Ba2 La1 Mo1 O6 (P21/c) | r2SCAN+U | volume 16 Å³ per atom
InSnSe3 (P-1) | r2SCAN+rVV10 | volume 28 Å³ per atom
Ruddlesden-Popper Sr3Fe2O7 | r2SCAN+U | volume 12 Å³ per atom [experiment: Sr3Fe2O7 (P4/mmm): volume 12.60 Å³/atom (diffraction)]
P3 Pd3 Sr2 (Immm) | r²SCAN | volume 19 Å³ per atom [experiment: P3 Pd3 Sr2 (Pmmm): volume 18.92 Å³/atom (diffraction)]
chalcopyrite Ga0.5Al0.5As (I-42d) | r²SCAN | volume 23 Å³ per atom
Al1 O3 Si1 (P-31m) | r²SCAN | volume 11 Å³ per atom
Rb2SnSi3O9 (P63/m) | r²SCAN | volume 14 Å³ per atom [experiment: volume 13.97 Å³/atom (diffraction)]
caesium bismuth bromide perovskite | r2SCAN+rVV10 | volume 38 Å³ per atom [experiment: volume 38.79 Å³/atom (diffraction)]